Simulation summary

| Compound | Symmetry | System | Theory | Remark | B$_{0}$ [GPa] | measured |
|---|---|---|---|---|---|---|
| wurtzite AlAs | P63mc | - | GFN1-xTB (tight binding) | - | 67 | AlAs (zincblende, F-43m): bulk modulus 74 GPa |
| InGa$_{3}$S$_{4}$ | P3m1 | - | PET-MAD-S 1.6+D3(BJ) (machine-learned potential) | - | 38 | - |
| Pd3Cu | Pmmm | - | PBEsol | - | 197 | - |
| C (carbon) | Fd$\bar{3}$m | - | MACE-MPA-0 (machine-learned potential) | - | 359 | bulk modulus 420 GPa (diamond, single crystal) |
| CrMn$_{2}$Te$_{3}$ | C2/m | - | MACE-MPA-0 (machine-learned potential) | - | 42 | - |
| GaP | P63/mmc | - | optB88-vdW | - | 42 | GaP (cubic, F-43m): bulk modulus 89 GPa |
| CsY$_{2}$CuS$_{4}$ | Cmcm | - | PET-MAD-S 1.6 (machine-learned potential) | - | 57 | - |
| Hg$_{6}$SeS$_{2}$Te$_{3}$ | P31m | - | Stillinger-Weber (force field) | - | 49 | - |
| Ba2ZrTiO6 | P4/mmm | - | PBE | - | 155 | - |
| EuZn$_{3}$ | Fm$\bar{3}$m | - | PET-OMat-S (machine-learned potential) | - | 48 | - |
| Sr$_{2}$ZrHfO$_{6}$ | P4mm | - | MACE-MPA-0 (machine-learned potential) | - | 142 | - |
| Ba$_{3}$Ge$_{2}$ | P4$_{3}$2$_{1}$2 | - | PET-OMAD-S (machine-learned potential) | - | 30 | - |
| MnSe (manganese(II) selenide) | Fm$\bar{3}$m | - | PBE | not the ground state | 53 | - |
| InAl$_{2}$Sb$_{3}$ | P3m1 | - | PBEsol | - | 50 | - |
| WSiC$_{2}$ | P3m1 | - | PET-OMat-S (machine-learned potential) | - | 218 | - |
| L12 Pd$_{3}$Pt | Pm$\bar{3}$m | - | SevenNet-l3i5 (machine-learned potential) | - | 189 | - |
| MgO | F-43m | on the lattice of ZnO | MACE-MPA-0 (machine-learned potential) | - | 102 | unstrained MgO (Fm-3m): bulk modulus 162.8 GPa (single crystal, adiabatic, ultrasonic) |
| AuCuSnBi | P2/m | - | MACE-MPA-0 (machine-learned potential) | - | 67 | - |
| CoCu | R$\bar{3}$m | - | MEAM (force field) | - | 197 | - |
| cubic GeTe | Fm-3m | - | r2SCAN | - | 53 | GeTe (R3m): bulk modulus 36.7 GPa (resonant ultrasound spectroscopy at room temperature) |
| WTa3Si2Ge2 | Pm | - | SevenNet-0 (machine-learned potential) | doubtful: it relaxed to a cell whose proportions differ from the given one's by over 8% | 178 | - |
| MgCdO2 | P4/mmm | - | PET-OMat-S (machine-learned potential) | - | 134 | - |
| Cu2GaAl3 | Pmmm | - | PET-OMat-S (machine-learned potential) | - | 82 | - |
| CdZnSi4O10 | Amm2 | - | MACE-MPA-0 (machine-learned potential) | - | 168 | - |